Na<sub>2</sub>MoF<sub>6</sub> in No. 162, under biaxial strain of +1.5% in the (10-10) plane, other dimensions fixed
functional: HSE
theoretical band gap: 2.27 eV

CoCuIn in No. 107
functional: BEEF-vdW
formation energy: 0.23 eV/atom

HgIn2O4 in Fd-3m
functional: MACE-MPA-0 (machine-learned potential)
shear modulus (Hill average): 30.92 GPa
Young's modulus (Hill average): 84.74 GPa
elastic constant C11: 129.2 GPa
elastic constant C12: 98.53 GPa
elastic constant C44: 49.28 GPa
Poisson's ratio (Hill average): 0.370

WV<sub>2</sub>S<sub>2</sub>Se<sub>4</sub> in No. 8
functional: r2SCAN+D3(BJ)
density of states within about 0.2 eV of the Fermi level: 0.423 states/eV per atom

Y3Lu3Ta2O14 in C2, +1.2% shear strain between [010] and [001]
functional: HSE06@PBE
theoretical band gap: 5.53 eV

BeCdHgS3 in Cm
functional: PET-MAD-S 1.6 (machine-learned potential)
lowest optical phonon at the zone centre (negative if imaginary): 36.35 cm⁻¹

Co<sub>2</sub>Ag<sub>3</sub>Al<sub>3</sub> in No. 123, under 2.5 GPa
functional: GGA-PBEsol
net magnetic moment: 0.10 μB/atom

Ti6SnBi2 in P-62m
functional: mBEEF
remark: doubtful: the average over energy may be far from the value at the Fermi level itself, and can even change the other way
density of states within about 0.2 eV of the Fermi level: 0.798 states/eV per atom

Ru9Al in P-6m2, -1% biaxial strain in the (11-20) plane
functional: r²SCAN
density of states within about 0.2 eV of the Fermi level: 0.751 states/eV per atom
energy relative to the unstrained cell: 5.540 meV/atom
mean in-plane stress, positive in tension: -6.501 GPa

VCu in P4/mmm
functional: PET-OMat-S (machine-learned potential)
volume: 12.6 Å³/atom

triclinic silver dimolybdate, under biaxial strain of +2% in the (100) plane, other dimensions fixed
functional: PET-MAD-S 1.6 (machine-learned potential)
energy relative to the unstrained cell: 4.177 meV/atom
mean in-plane stress, positive in tension: 2.336 GPa

Y2O in I41/amd
functional: HSE
remark: doubtful: it includes the strain energy of another functional's geometry
formation energy: -1.99 eV/atom

MnRhNiGa in No. 47
functional: LDA
volume: 12.3 Å³/atom

Mg2NiAg in Fm-3m
functional: HSE
theoretical band gap: 0.00 eV

Ti<sub>3</sub>NbAl<sub>8</sub> in No. 8
functional: rev-vdW-DF2
density of states within about 0.4 eV of the Fermi level: 0.451 states/eV per atom

Hf<sub>2</sub>FeIr<sub>3</sub> in No. 65
functional: GGA-PBEsol
longitudinal speed of sound in a polycrystal: 4.473 km/s
transverse speed of sound in a polycrystal: 2.288 km/s
elastic Debye temperature: 307.0 K

Cs5AgO2Te in P4/mmm
functional: GAM
bulk modulus: 15 GPa

Sr<sub>4</sub>ZnCdSi<sub>4</sub>O<sub>2</sub>S<sub>12</sub> in No. 81, uniaxial ε_[100] = +3%, ε<sub>⊥</sub> = 0
functional: r²SCAN
energy relative to the unstrained cell: 5.213 meV/atom
uniaxial stress, positive in tension: 2.380 GPa

Ti<sub>4</sub>AlN<sub>3</sub> in No. 194, under biaxial strain of +2% in the (10-10) plane
functional: MACE-MPA-0 (machine-learned potential)
volume: 11.6 Å³/atom
expt.: unstrained Ti4AlN3 (P63/mmc): volume = 11.33 Å³/atom (diffraction)

SrCu in No. 221
functional: LAK
remark: doubtful: it includes the strain energy of another functional's geometry
energy relative to the P63/mmc structure: 126.2 meV/atom

palladium silicide in No. 225
functional: optB86b-vdW
volume: 15.4 Å³/atom
expt.: Pd2Si (P-62m): volume = 13.94 Å³/atom (diffraction)

C<sub>12</sub>H<sub>4</sub>Cl<sub>4</sub>Se<sub>2</sub>S<sub>4</sub> in No. 2
functional: rVV10
formation energy: 0.07 eV/atom

Zr2PdS6 in P-1
functional: rev-vdW-DF2
theoretical smallest direct gap: 0.803 eV

lead metasilicate in No. 38
functional: r²SCAN
mean electron effective mass: 0.24 m_e